First-principles data

Na$_{4}$Mg(SCN)$_{6}$ in P-31c / r2SCAN meta-GGA / volume 19.3 Å³/atom; vs measured: volume = 19.66 Å³/atom (diffraction)
Rb$_{2}$(PF$_{6}$)Cl in C2/m / r2SCAN meta-GGA / volume 18.8 Å³/atom
Ti$_{5}$Ir$_{4}$In in P4/mmm / r2SCAN meta-GGA / volume 15.8 Å³/atom
Cr$_{2}$Co$_{3}$Ir$_{3}$ in Amm2 / r2SCAN meta-GGA / volume 12.8 Å³/atom
Na$_{2}$MnRh$_{2}$S$_{6}$ in C2/m / r2SCAN meta-GGA / volume 19.0 Å³/atom
LaMgPt in P2$_{1}$/m / r2SCAN meta-GGA / volume 23.4 Å³/atom
Ca$_{2}$AgGa$_{4}$Al$_{3}$ in P-4m2 / r2SCAN meta-GGA / volume 20.1 Å³/atom
K$_{3}$CrBr$_{6}$ in P2$_{1}$/c / r2SCAN+U+rVV10 / volume 31.6 Å³/atom